First-principles data

At the r²SCAN level, BaSbO3 in R3 (on the lattice of BaBiO3) shows a calculated band gap of 2.5 eV. In experiments on unstrained BaSbO3 (breathing-distorted cubic perovskite, Fm-3m), the smallest direct gap is 2.54 eV (powder, 300 K, diffuse reflectance spectroscopy).